Calculated properties

MACE-MPA-0 (machine-learned potential) predicts that AlH3 (space group R-3c) (at 5 GPa) has an average volume per atom of 8.1 Å^3/atom. Experimentally, AlH3 (Pnnm) at ambient pressure has a volume of 9.52 Å³/atom (293 K, diffraction).
PET-OMAD-S (machine-learned potential) gives K2CdSnCl6 (space group R3) an average volume per atom of 28.9 Å^3/atom.